{"formula": "Mo2Te3 (molybdenum telluride)", "sg": "#12", "xc": "rev-vdW-DF2", "volume [Å^3/atom]": 24.8}
{"formula": "BaAg2GeS4", "sg": "#23", "xc": "r²SCAN", "volume [Å^3/atom]": 23.9, "expt.": "BaAg2GeS4 (I-42m): volume = 23.36 Å³/atom (diffraction)"}
{"formula": "RhPt5Ge2 (rhodium platinum germanide)", "sg": "#2", "xc": "r²SCAN", "volume [Å^3/atom]": 15.1}
{"formula": "SnGe5 (tin germanide)", "sg": "#2", "xc": "r2SCAN+rVV10", "volume [Å^3/atom]": 24.4}
{"formula": "TiTaSb3S4", "sg": "#1", "xc": "r2SCAN+D4", "volume [Å^3/atom]": 24.2}
{"formula": "Y2IrO6 (yttrium iridium oxide)", "sg": "#14", "xc": "r²SCAN", "volume [Å^3/atom]": 13.0}
{"formula": "NbW2Se2S3Cl", "sg": "Pm", "xc": "HSE06+D3", "volume [Å^3/atom]": 18.0}
{"formula": "famatinite-type InGa3P4", "sg": "I-42m", "xc": "HSE06+D3", "volume [Å^3/atom]": 20.9}
{"formula": "Cu3MgCdIn3Si4S16", "sg": "P-4", "xc": "r²SCAN", "volume [Å^3/atom]": 22.4}
{"formula": "Ca2CdO3 (calcium cadmium oxide)", "sg": "#12", "xc": "r²SCAN", "volume [Å^3/atom]": 13.5}
{"formula": "La2GeS", "sg": "#166", "case": "spin polarization neglected", "xc": "r2SCAN+rVV10", "volume [Å^3/atom]": 27.9}
{"formula": "LaRu2Si2 (lanthanum ruthenium silicide)", "sg": "#139", "xc": "r²SCAN", "volume [Å^3/atom]": 17.9}
{"formula": "intermetallic MoZn", "sg": "#38", "xc": "r2SCAN+rVV10", "volume [Å^3/atom]": 14.8}
{"formula": "MoOsB4 (molybdenum osmium boride)", "sg": "#62", "xc": "r²SCAN", "volume [Å^3/atom]": 9.2}
{"formula": "KBa12Sr3Ir8Ta8O48", "sg": "#216", "xc": "r²SCAN", "volume [Å^3/atom]": 13.2}
{"formula": "KSrSc4Au6Ge6", "sg": "#143", "xc": "r²SCAN", "volume [Å^3/atom]": 20.6}
{"formula": "pyrochlore Lu2Sn2O7", "xc": "r²SCAN", "volume [Å^3/atom]": 12.5}
{"formula": "TiSi2O6", "sg": "#15", "xc": "HSE06", "volume [Å^3/atom]": 11.7}
{"formula": "YB2C", "sg": "Pbam", "xc": "r²SCAN", "volume [Å^3/atom]": 10.8}
{"formula": "RaZrTi5O3N5", "sg": "I4/mmm", "xc": "r²SCAN", "volume [Å^3/atom]": 11.8}
{"formula": "BaZr4N6 (barium zirconium nitride)", "sg": "#15", "xc": "r²SCAN", "volume [Å^3/atom]": 15.6}
{"formula": "GdCu8Cd3InGe3Te4Se12", "sg": "#6", "xc": "r2SCAN+rVV10", "volume [Å^3/atom]": 24.3}
{"formula": "LiWMoAl2B2", "sg": "#63", "xc": "r²SCAN", "volume [Å^3/atom]": 12.1}
{"formula": "Cr3H3SiCO6", "sg": "#147", "xc": "r2SCAN+U+rVV10", "volume [Å^3/atom]": 10.6}
{"formula": "Ca4Fe14O25", "sg": "R32", "xc": "r2SCAN+U", "volume [Å^3/atom]": 11.6}
{"formula": "Ba4Ti3O10 (barium titanium oxide)", "sg": "#15", "xc": "r²SCAN", "volume [Å^3/atom]": 17.5}
{"formula": "TbYSb2 (terbium yttrium antimonide)", "sg": "#123", "xc": "r²SCAN", "volume [Å^3/atom]": 30.0}
{"formula": "perovskite CaCrO3", "xc": "r2SCAN+U", "volume [Å^3/atom]": 10.5}
{"formula": "Ba2TiO4 (barium titanium oxide)", "sg": "#139", "xc": "r2SCAN+rVV10", "volume [Å^3/atom]": 15.1, "expt.": "Ba2TiO4 (P21/c): volume = 17.61 Å³/atom (diffraction)"}
{"formula": "wurtzite BAs", "xc": "r2SCANh", "volume [Å^3/atom]": 13.6, "expt.": "BAs (F-43m): volume = 13.63 Å³/atom (diffraction)"}
{"formula": "KBa2IrO6 (potassium barium iridium oxide)", "sg": "#14", "xc": "r²SCAN", "volume [Å^3/atom]": 16.3}
{"formula": "cation-ordered orthorhombic ZnTiN2", "xc": "HSE06", "volume [Å^3/atom]": 12.0}